Simulation summary

Task: estimate the HSE12s result for the (10-11) facet of BaZn₂Sb₂ in P-3m1 (slab thickness = 10.5 Å).
Answer: computed direct band gap 1.063 eV

Q: What does HSE06 give for the (100) facet of Cs₂AsF₅ in I4mm (slab thickness = 9.9 Å)?
A: The computed direct band gap is 5.878 eV.

Q: What does HISS+SOC give for a (001)-oriented film of BiAlO₃ (~10 Å thick, indexed on the ordered crystal's axes, outermost Bi replaced by La)?
A: The computed direct band gap is 4.435 eV.

Task: estimate the HISS result for the (11-20) facet of Ga₂Al₂NP₃ in R3m (slab thickness = 9.2 Å).
Answer: computed direct band gap 2.540 eV

Q: What does rev-vdW-DF2 give for a 2D slab of γ-PdCl₂ in P2₁/c (4-layer)?
A: The computed direct band gap is 0.727 eV.

Q: What does r2SCAN+D3(BJ) give for HfZrSnS6 in R3?
A: The computed direct band gap is 1.354 eV.

Task: estimate the HISS result for the (11-20) facet of BaPdO₃ in P6₃mc (slab thickness = 11.3 Å).
Answer: computed direct band gap 3.812 eV

Task: estimate the PBEsol result for HgZnSe₂ in Pna2₁ (remark: doubtful: the gap is so narrow that the bands may be crossed or inverted).
Answer: computed direct band gap 0.063 eV

Task: estimate the HSE06@PBE result for the (001) facet of Al₂Ge₂O₇ in C2/c (slab thickness = 13.7 Å).
Answer: computed direct band gap 5.386 eV

Q: What does HSE06+D3 give for HfS₂ in R-3m?
A: The computed direct band gap is 2.952 eV and the direction-averaged hole mass mh (harmonic mean) is 0.370 mₑ.

Q: What does HSE12s give for the (10-10) surface of TlNO2 in P3121 (15.9 Å film) (remark: doubtful: the cells may differ in a second way, such as a distortion that only some of them made, so their differences needn't come from the stated change)?
A: The computed direct band gap is 3.516 eV.

Q: What does HISS give for the (100) surface of Si3Ge2Sn in I-4m2 (8.0 Å film, hydrogen-capped)?
A: The computed direct band gap is 1.669 eV.

Task: estimate the HSE06 result for Rh2WO6 in P42/mnm.
Answer: computed direct band gap 1.345 eV

Task: estimate the HSE06 result for the (001) facet of SnGe₂ in Imma (slab thickness 12.0 Å, H-passivated).
Answer: computed direct band gap 0.681 eV

When bulk YTaO4 (C2/c) is measured, the optical gap is 5.0 eV (single crystal, absorption edge from Tauc plots of polarized transmittance).
Task: estimate the PBEsol result for the (110) facet of M-YTaO₄ (slab thickness = 14.2 Å).
Answer: computed direct band gap 3.912 eV

Task: estimate the optB88-vdW result for the (001) facet of KHgS in C2/m (slab thickness = 7.1 Å).
Answer: computed direct band gap 1.295 eV